DFT-LDA predicts that monoclinic indium gallium aluminum nitride (InGa4AlN6) (Cm) (+1% strain applied along the [100] axis) has a lattice parameter along the a axis of 11.93 angstrom, a length of lattice vector b of 3.189 angstrom, a lattice constant c of 7.604 angstrom, a ρ of 6.010 g/cm3, a nearest-neighbor distance averaged over all atoms of 1.930 angstrom and a minimum distance from In to its nearest neighbors of 2.085 angstrom. GGA-PBEsol gives hexagonal lutetium scandium silicide (Lu2Sc2Si3) (P-6m2) a lattice parameter along the a axis of 4.474 angstrom, a lattice constant c of 9.876 angstrom, a ρ of 5.085 g/cm3, a nearest-neighbor distance averaged over all atoms of 2.615 angstrom, a minimum distance from Si to its nearest neighbors of 2.440 angstrom and a longest Si bond length in the first coordination shell of 2.701 angstrom. GGA-PBE predicts that GaAlN2 (P3m1) (-0.75% biaxial strain in the (11-20) plane) has a lattice parameter along the a axis of 3.157 angstrom, a lattice constant c of 5.104 angstrom, a ρ of 4.671 g/cm3, a nearest-neighbor distance averaged over all atoms of 1.913 angstrom, a minimum distance from N to its nearest neighbors of 1.899 angstrom and a longest N bond length in the first coordination shell of 1.974 angstrom. GGA-PBE gives FeCo2Ni (C2/m) (+1.5% uniaxial strain along [010]) a lattice parameter along the a axis of 8.285 angstrom, a length of lattice vector b of 2.533 angstrom, a lattice constant c of 4.352 angstrom, a ρ of 8.585 g/cm3, a nearest-neighbor distance averaged over all atoms of 2.492 angstrom and a minimum distance from Ni to its nearest neighbors of 2.491 angstrom. GGA-PBEsol gives trigonal cadmium mercury zinc sulfide (Cd2HgZnS4) (P3m1) (-3% strain applied along the [11-20] axis) a lattice parameter along the a axis of 4.053 angstrom, a lattice constant c of 13.41 angstrom, a ρ of 5.514 g/cm3, a nearest-neighbor distance averaged over all atoms of 2.443 angstrom, a minimum distance from Cd to its nearest neighbors of 2.499 angstrom and a longest Cd bond length in the first coordination shell of 2.519 angstrom. rVV10 predicts that trigonal Mo3WSe5Te3 (P3m1) has a lattice parameter along the a axis of 3.444 angstrom, a lattice constant c of 27.10 angstrom, a ρ of 7.453 g/cm3 and a nearest-neighbor distance averaged over all atoms of 2.639 angstrom. GGA-PBE gives body-centered cubic Na a lattice parameter along the a axis of 4.199 angstrom, a ρ of 1.031 g/cm3 and a nearest-neighbor distance averaged over all atoms of 3.636 angstrom. Measurements on it find a = 4.282 Å (bcc, 293 K) and a density of 0.971 g/cm³ (at STP). r2SCAN+rVV10 predicts that graphite (C) (P63/mmc) (+0.5% biaxial strain in the (0001) plane) has a lattice parameter along the a axis of 2.470 angstrom, a lattice constant c of 6.679 angstrom, a ρ of 2.261 g/cm3, a nearest-neighbor distance averaged over all atoms of 1.426 angstrom, a minimum distance from C to its nearest neighbors of 1.426 angstrom and a longest C bond length in the first coordination shell of 1.426 angstrom. In experiments on unstrained C (graphite, P63/mmc), a = 2.461, c = 6.709 Å. In experiments on unstrained C (hexagonal diamond, P63/mmc), the density is 3.51 g/cm³ (theoretical density). r²SCAN predicts that rhombohedral scandium aluminum nitride (Sc4Al3N7) (R-3m) ((0001)-plane biaxial strain: -3%) has a lattice parameter along the a axis of 2.970 angstrom, a lattice constant c of 52.70 angstrom, a ρ of 4.439 g/cm3, a nearest-neighbor distance averaged over all atoms of 2.099 angstrom, a minimum distance from Al to its nearest neighbors of 2.053 angstrom and a longest Al bond length in the first coordination shell of 2.055 angstrom. GGA-PBEsol gives W2CoB2 (Immm) (-0.5% uniaxial strain along [100]) a lattice parameter along the a axis of 3.148 angstrom, a length of lattice vector b of 4.535 angstrom, a lattice constant c of 7.060 angstrom, a ρ of 14.77 g/cm3, a nearest-neighbor distance averaged over all atoms of 2.090 angstrom and a minimum distance from B to its nearest neighbors of 1.877 angstrom. As measured, W2CoB2 (Immm) has a = 3.177, b = 4.564, c = 7.075 Å (diffraction, on the paper's own axes). GGA-PBEsol predicts that Pb2ZrSnO6 (P4/mmm) has a lattice parameter along the a axis of 4.124 angstrom, a lattice constant c of 8.163 angstrom, a ρ of 8.615 g/cm3 and a nearest-neighbor distance averaged over all atoms of 2.211 angstrom. GGA-PBEsol gives trigonal cadmium zinc telluride (CdZnTe2) (P3m1) a lattice parameter along the a axis of 4.435 angstrom, a lattice constant c of 21.89 angstrom, a ρ of 5.785 g/cm3 and a nearest-neighbor distance averaged over all atoms of 2.696 angstrom.